DFT results

HfZrS₄ (#10), neutral sulfur self-interstitial (Sᵢ), 24-atom supercell by r²SCAN+D3(BJ) => greatest distance moved by any host atom 1.092 Å
LaLuO3 (P3m1), (11-20) surface, 7.5 Å film by DFT-PBEsol => electron affinity 1.37 eV
Sn₃SSeTe(112̄0) slab (#156), 8.5 Å thick layer by DFT-PBEsol => surface energy per unit area 0.31 J m-2
HfSe(112̄0) slab (#187), 7.0 Å thick layer by rSCAN (remark: doubtful: the gap is so narrow that the bands may be crossed or inverted) => calculated direct gap E_g,dir 0.265 eV
PbGeSSe (#31) by PET-OMAD-S (machine-learned potential) => E_f -0.38 eV atom⁻¹
SnSi₅C₆ (#156), gallium replacing silicon (Ga_Si) (site 1 of 5), 1 out of 15 by DFT-HSE06 (remark: doubtful) => cell spin magnetic moment 0.095 μB, highest spin moment of any atom 0.010 μB
W₂S₃Se (#156), neutral missing sulfur atom (v_S) (site 3 of 3), 24-atom supercell by PBE+D3(BJ) => average outward breathing displacement of the defect's nearest neighbours -0.041 Å, greatest distance moved by any host atom 0.046 Å
YTeF (#166), neutral missing yttrium atom (v_Y) (next to 6 Te), pure-element reservoirs, 24-atom supercell by LAK (remark: doubtful: it includes the strain energy of another functional's geometry) => energy of formation 5.14 eV
indium phosphide(110) slab, 6.2 Å thick layer by HSE06@PBE => calculated direct gap E_g,dir 1.744 eV [experiment: bulk InP (cubic (-43m), F-43m): band gap = 1.35 eV]
HZO (#7) by DFT-PBEsol => average distance from Hf to its 7 nearest neighbors 2.133 Å, average distance from Zr to its 7 nearest neighbors 2.150 Å
Ti₄CN₃(112̄0) slab (#166), 7.5 Å thick layer by DFT-PBE => surface energy per unit area 2.88 J m-2
Mn₂CoNi(110) slab (#123), 4.0 Å thick layer by MEAM (force field) => surface energy per unit area 1.29 J m-2
Hg2PbSnS4 (Cmmm) by SevenNet-0 (machine-learned potential) => highest Γ-point phonon frequency of the simulation cell 216.7 cm⁻¹
Ge₃Si(112̄0) slab (#160), hydrogen-terminated film, 6.0 Å thick by DFT (LDA) => electron affinity 3.45 eV
NaTl-type LiZn(111) slab, 3.6 Å thick layer by DFT-r2SCAN => E_vac − E_F 2.93 eV
TaNb₃O₈ (#65) by DFT-PBE => D(E) averaged from about 0.4 eV below to about 0.4 eV above E_F 0.469 states/eV per atom
Ta₂Ga₃ (#83) by PET-MAD-S 1.6 (machine-learned potential) (remark: without LO-TO splitting) => highest Γ-point phonon frequency 238 cm⁻¹
LiAuSn₂ (#164) by DFT (LDA) => K_0 44 GPa
Cd₅STe₄ (#8) by Stillinger-Weber (force field) => V/N 32.0 Å³ per atom
B2 cobalt aluminide(110) slab (#221), 16.1 Å thick layer by SevenNet-0 (machine-learned potential) => surface energy per unit area 1.98 J m-2
InGa₂Sb₃(112̄0) slab (#156), 6.6 Å thick layer by revPBE+D3 => ionization potential 4.39 eV
boron nitride (#42), 2D sheet, 1 monolayer by optB88-vdW => electron affinity 1.48 eV [experiment: BN (cubic, F-43m): electron affinity = -0.3 eV]
Ge₂SSe, phosphorus replacing sulfur (P_S) in a sheet, biaxial strain ε_∥ = -1.2%, P doping level 12.5% by DFT-PBE (remark: doubtful) => cell spin magnetic moment 0.499 μB, highest spin moment of any atom 0.043 μB
TiGe2O6 (C222) by DFT-PBE (remark: doubtful) => direction-averaged hole mass m_h (harmonic mean) 3.531 m_e
La₂BiAlO₆ (#148) by r²SCANh => calculated E_gap 2.93 eV
Bi₂Sb₂S₃Te₃ (#8) by PBE+D3(BJ) => average interlayer distance d 9.629 Å
WMo (#67), neutral tungsten antisite on the molybdenum site (W_Mo), 36-atom supercell by DFT-PBEsol => average outward breathing displacement of the defect's nearest neighbours 0.002 Å, greatest distance moved by any host atom 0.003 Å
CsCd₄P₃(112̄0) slab (#166), 6.5 Å thick layer by DFT-PBEsol => surface energy per unit area 0.49 J m-2
MgCd₄O₅ (#12), indium replacing cadmium (In_Cd) (site 2 of 2), 1 out of 12 by DFT-PBEsol => unit-cell parameter a 10.91 Å, b-axis length 3.250 Å, lattice parameter c 8.049 Å, average distance from the dopant site to its 6 nearest neighbors 2.222 Å, relative change in mean atomic volume 0.689 %
Si5C3, sheet by DFT-HSE06 => calculated E_gap 1.99 eV
nisbite (nickel diantimonide) by PET-OMat-S (machine-learned potential) => V/N 21.5 Å³ per atom [experiment: volume = 20.95 Å³/atom (diffraction)]
Sc₂TaNbO₈ (#3) by DFT-PBE => K_0 172 GPa